Bi2ScSbTe6, sheet by DFT-r2SCAN (remark: doubtful) -> ionization energy 5.70 eV
NdAl2BO6 (R32) by MACE-MPA-0 (machine-learned potential) (remark: not the ground state; without LO-TO splitting) -> highest zone-center phonon frequency 877 cm-1
AgAl (No. 166) by PET-OMAD-S (machine-learned potential) -> volume 16.1 Å³/atom
ScN (scandium(III) nitride) (No. 186), in the InN lattice by DFT (LDA) -> bulk modulus 107 GPa; vs experiment: ScN (Fm-3m): bulk modulus = 221 GPa (powder, synchrotron XRD in a diamond anvil cell to 53.9 GPa)
P-aurous bromide by SevenNet-0+D3(BJ) (machine-learned potential) -> volume 27.2 Å³/atom; vs experiment: volume = 28.02 Å³/atom (diffraction)
Ga3P2As (No. 156), [11-20]–[0001] shear strain: +1.5% by GFN1-xTB (tight binding) -> energy relative to the unstrained cell 0.507 meV/atom, shear stress 0.473 GPa
ordered AgCl0.5I0.5 (No. 156) by GFN1-xTB (tight binding) -> bulk modulus 39 GPa
LiAlHf2O6 (No. 25) by DFT-PBE (remark: doubtful) -> hole mass (harmonic mean over directions) 1.954 m_e